Computed values

r²SCAN shifted to the HSE06 gap predicts that SrNbSi2O7 [No. 5] has a calculated absorption edge offset above E_g of 0.14 eV, a photon energy at which the direct absorption coefficient reaches 10 μm⁻¹ of 2.43 eV, an α at 589 nm (direct transitions only) of 0.00 per μm and a limiting efficiency of a 0.5-micrometre-thick solar cell based on the direct absorption spectrum of 7.9 %.
DFT (r2SCAN) gives the Ta-Ni-Ru compound TaNiRu [No. 8] a calculated band gap of 0.0 eV.
r²SCAN+rVV10 shifted to the HSE06 gap gives cadmium aluminum bismuth telluride (CdAlBiTe) [No. 160] a long-wavelength limit of the optical refractive index n_∞ of 3.32, an electronic dielectric constant of 11.0, a refractive index at a wavelength of 589 nm of 3.79, a long-wavelength birefringence of 0.111, a Δn at 589 nm of 0.380 and a photon energy at which the direct absorption coefficient reaches 1 μm⁻¹ of 0.75 eV.
r²SCAN+U+rVV10 gives VF4 [Cmmm] a mean atomic volume of 12 Å^3/atom. Experiment gives VF4 (P21/c) a volume of 12.83 Å³/atom (diffraction).
DFT (r2SCAN) gives Ag14AuBi [Amm2] a DOS at the Fermi level (SOC included) of 0.27 per eV per atom.
r²SCAN+rVV10 gives GaSnS3 [P21] a DOS at the Fermi level (SOC included) of 0.20 per eV per atom.
hybrid DFT (HSE06) predicts that HoH2Br [No. 166] (remark: 4f levels left out) has a calculated minimum direct band gap of 2.73 eV.
r²SCAN+rVV10 shifted to the HSE06 gap predicts that FrTiPo2 [No. 15] has a long-wavelength limit of the optical refractive index n_∞ of 2.46, an electronic dielectric constant of 6.06, a refractive index at a wavelength of 589 nm of 3.00, a long-wavelength birefringence of 0.380, a Δn at 589 nm of 1.166 and a photon energy at which the direct absorption coefficient reaches 1 μm⁻¹ of 2.01 eV.
r²SCAN+rVV10 predicts that Rb3LaPm2S6 [C2/m] has a hole mass along the a-axis of 0.79 m0, a m_h* along b of 0.79 m0 and a hole effective mass perpendicular to the ab plane of 4.0 m0.
DFT (r2SCAN) predicts that calcium ruthenium platinum nitride (Ca2RuPtN) [No. 123] has a reflectance at 450 nm of 47 %, a reflectance at 550 nm of 61 %, a reflectance at 633 nm of 74 % and a reflectance at 650 nm of 75 %.
r²SCAN+rVV10 predicts that C12H9Cl2N3O4 [P-1] has a hole mass along the a-axis of 1.9 m0.
r²SCAN+rVV10 gives C18H12ClN2O2Rh [P-1] an effective mass of holes at 14° to the c-axis of 11 m0.